First-principles data

## Ga$_2$In$_3$Sb$_5$ (R3m, rhombohedral)
LDA results
volume: 32 Å³/atom

## 1T-SnSe2 (P-3m1)
HSE03 results
theoretical band gap: 0.8 eV
measured: band gap = 1.23 eV (piezoreflectance and absorption)